Computed values

AgCu2TaS4 (space group P-42m) was studied in r²SCANh, where its calculated direct band gap equals 3.23 eV, its calculated band-gap energy (incl. SOC) equals 2.65 eV, its ρ_calc equals 4.89 g/cm3 and its decomposition energy (negative if stable) equals -9 meV/atom.
Mg₂Al₂Se₅ (space group P3̄m1, trigonal) was studied in HSE, where its calculated direct band gap equals 2.07 eV.
Within HSE, double perovskite Sr₂CaWO₆ (space group P2₁/c, monoclinic) is found to have a calculated direct band gap of 4.72 eV and a calculated band-gap energy (incl. SOC) of 4.62 eV. As measured, Sr2CaWO6 (P21/c) has a band gap of 3.51 eV (double perovskite, powder, optical gap quoted from earlier work) and an optical gap of 3.6 eV (at room temperature, from the onset of optical absorption).
Within HSE, RbCu₃Se₂ (space group C2/m, monoclinic) is found to have a calculated direct band gap of 1.10 eV.
Within HSE, CaCd2Se3 (space group Imm2) is found to have a calculated direct band gap of 2.38 eV.
Within HSE, MgCdSi₂As₄ (space group I4̄, tetragonal) is found to have a calculated direct band gap of 1.91 eV, a ρ_calc of 4.32 g/cm3 and a decomposition energy (negative if stable) of -2 meV/atom.
Within HSE, CuMg₂AlSe₄ (space group I4̄2m, tetragonal) is found to have a calculated direct band gap of 2.77 eV.
Within r²SCAN, silicon(II) sulfide (space group Cmcm, orthorhombic) is found to have a calculated direct band gap of 0.38 eV.
ZnSnF₄ (space group P1̄, triclinic) was studied in HSE, where its calculated direct band gap equals 4.47 eV, its ρ_calc equals 5.02 g/cm3 and its decomposition energy (negative if stable) equals 28 meV/atom.
lead zirconate titanate 50/50 (space group I4mm, tetragonal) was studied in HSE, where its calculated direct band gap equals 3.86 eV.
cristobalite-type boron arsenate (space group I4̄, tetragonal) was studied in HSE, where its calculated direct band gap equals 7.30 eV and its calculated band-gap energy (incl. SOC) equals 6.86 eV.
AgCu2PS4 (space group Pmn21) was studied in HSE, where its calculated direct band gap equals 2.62 eV.
Within HSE, Pb2(SO4)F2 (space group C2/c) is found to have a calculated direct band gap of 5.16 eV.
Within r²SCAN, Y₃TaO₇ (space group C222₁, orthorhombic) is found to have a calculated direct band gap of 4.35 eV.
Within HSE, Cu2CdGeSeS3 (space group Cm) is found to have a calculated direct band gap of 1.41 eV.
Cd₄ZnTe₅ (space group R3m, rhombohedral) was studied in HSE06+D3, where its calculated direct band gap equals 1.68 eV, its calculated band-gap energy (incl. SOC) equals 1.38 eV, its ρ_calc equals 5.94 g/cm3 and its decomposition energy (negative if stable) equals 13 meV/atom. Measurements on Cd0.8Zn0.2Te (alloy, F-43m) find an optical gap of 1.57 eV (300 K, transmission cut-on energy, optical transmission).